Compound  Space group  System  Theory  Remark  Result  lab value
YScPdAg  No. 38  -  PET-OMat-S (machine-learned potential)  -  formation energy -0.56 eV per atom  -
griceite (LiF)  -  under biaxial strain of +0.8% in the (110) plane  WC  -  theoretical smallest direct gap 8.950 eV  unstrained LiF (Fm-3m): band gap = 13.6 eV (direct, at zone centre)
Nb₃MoS₅Se₃  No. 156  -  GFN1-xTB (tight binding)  doubtful: it relaxed to a cell whose proportions differ from the given one's by over 8%  lowest optical phonon at the zone centre (negative if imaginary) -28.74 cm⁻¹  -
Pd₅In  No. 123  -  HSE  without LO-TO splitting  highest zone-center phonon 187 cm⁻¹  -
Zn₂TiO₄  No. 12  -  DD-RSH-CAM  -  theoretical smallest direct gap 5.280 eV  Zn2TiO4 (cubic inverse spinel, Fd-3m): optical gap = 3.44 eV (direct Tauc plot, phase assigned within multiphase powder, diffuse reflectance Tauc plot)
TiRh2In  P4/mmm  -  HSEsol  -  volume 15.1 Å³ per atom  -
Sr₂Rh₃Zn  No. 166  -  PET-MAD-S 1.6 (machine-learned potential)  without LO-TO splitting  highest zone-center phonon 214 cm⁻¹  -
Cu₄TiTe₄  No. 121  2 GPa  DSH  -  theoretical smallest direct gap 2.039 eV  -
NiSnTe₂  No. 166  -  r²SCAN  -  density of states within about 0.2 eV of the Fermi level 0.670 states/eV per atom; mean Fermi velocity 6.733 10⁵ m/s; Drude plasma energy (mean over directions) 6.565 eV; Drude plasma energy (in the basal plane) 6.342 eV; Drude plasma energy (along c) 6.989 eV; resistivity times mean free path, ρλ (mean over directions) 9.177 10⁻¹⁶ Ω m²  -
In6P3AsSb2  P3m1  -1.5% uniaxial strain along [1-100], other dimensions held  GGA-PBEsol  -  lowest optical phonon at the zone centre (negative if imaginary) 23.93 cm⁻¹  -
PtAlGe  No. 216  -  GGA-PBEsol  -  density of states within about 0.2 eV of the Fermi level 0.339 states/eV per atom; mean Fermi velocity 8.979 10⁵ m/s; shear modulus (Hill average) 32.15 GPa; Young's modulus (Hill average) 89.43 GPa; elastic constant C11 167.8 GPa; elastic constant C12 120.9 GPa  -
CdZn₃S₂Te₂  No. 160  -  vdW-DF-cx  -  formation energy -0.52 eV per atom  -
TaNiCu₄  No. 216  -  HISS  -  volume 12.4 Å³ per atom  -
Mo₄CuPt₃  No. 38  -  HSE  -  density of states within about 0.2 eV of the Fermi level 0.438 states/eV per atom  -
alpha-Bi₂Se₃  -  uniaxial strain ε = -3% along [0001]  DFT-LDA  without LO-TO splitting  highest zone-center phonon 179 cm⁻¹  Bi2Se3 (R-3m): highest zone-centre phonon = 178 cm⁻¹ (at 4 K, by Raman scattering, on a single crystal)
Ca2ScAg3  P4/mmm  -  PET-OMat-S (machine-learned potential)  without LO-TO splitting  highest zone-center phonon 176 cm⁻¹  -
Cu₂AgZn  No. 123  -  r²SCAN  without LO-TO splitting  highest zone-center phonon 206 cm⁻¹  -
Ga4NP3  R3m  -  GGA-PBEsol  -  theoretical band gap 0.00 eV  -
CsLiMnTe₂  No. 119  under biaxial strain of +0.8% in the (001) plane  HSE  not the ground state  lattice constant a 4.652 Å; lattice constant c 15.63 Å; density 4.419 g/cm³; mean distance to the nearest neighbour 3.048 Å; shortest distance from Cs to its first shell of neighbours 4.041 Å; longest distance from Cs to its first shell of neighbours 4.041 Å  -
Sc₂TiSe₄  No. 65  fixed Sc₂HfSe₄ cell  GGA-PBEsol  -  mean distance to the nearest neighbour 2.640 Å; mean distance from the Ti site to its 6 nearest neighbours 2.636 Å  -
GaGeO₃  No. 162  uniaxial strain ε = -1.2% along [11-20]  r²SCAN  -  theoretical smallest direct gap 3.203 eV  -
VTiSi  No. 129  -  r²SCAN  -  resistivity times mean free path, ρλ (along c) 19.50 10⁻¹⁶ Ω m²  -
MoAlSi  No. 153  fixed TaAlSi cell  r²SCAN  -  mean distance to the nearest neighbour 2.643 Å; mean distance from the Mo site to its 12 nearest neighbours 2.834 Å  -
Zn₂PSe₄  No. 121  -  DFT-LDA  -  density of states within about 0.2 eV of the Fermi level 0.438 states/eV per atom  -
CaVO₂  No. 166  -  CHGNet 0.3.0 (machine-learned potential)  not the ground state  bulk modulus 111 GPa  -
NaLaTe₂  No. 166  -  GGA-PBEsol  -  volume 33.5 Å³ per atom  -
HfZr2TiO8  Pm  -  GGA-PBEsol  without LO-TO splitting  highest zone-center phonon 960 cm⁻¹  -
AuAg₂Zn  No. 139  -  r²SCAN  -  formation energy -0.09 eV per atom  -
Mg₃MoAs₄  No. 31  -  HSE  -  theoretical smallest direct gap 1.211 eV  -
Cd₄Se₃Te  No. 8  -  BEEF-vdW  -  volume 32.2 Å³ per atom  -
L21 NbCo₂Sn  -  -  r²SCAN  -  magnetic moment 0.75 μB per atom  saturation moment per atom = 0.172 μB
WGe2  I4/mmm  -1% uniaxial strain along [110]  PET-MAD-S 1.6 (machine-learned potential)  without LO-TO splitting  highest zone-center phonon 265 cm⁻¹  -